{"formula": "laitakarite (Bi4Se3)", "case": "+3% (0001) biaxial strain", "xc": "HSE06+D3(BJ)", "calculated band gap [eV]": 0.00}
{"formula": "orthorhombic WP2", "case": "-1% (001) biaxial strain", "xc": "hybrid DFT (HSE06)", "calculated band gap [eV]": 0.00, "measured": "unstrained WP2 (Cmc21): band gap = 0 eV (a metal, no gap)"}
{"formula": "Zn3SSeTe", "sg": "Cm", "xc": "hybrid DFT (HSE06)", "calculated band gap [eV]": 2.13}
{"formula": "1T-HfS2", "sg": "P-3m1", "case": "+4.5% shear strain between [1-100] and [11-20]", "xc": "AK13", "calculated band gap [eV]": 1.76, "measured": "unstrained HfS2 (P-3m1): band gap = 2.06 eV (20 K, transmittance and thermoreflectance)"}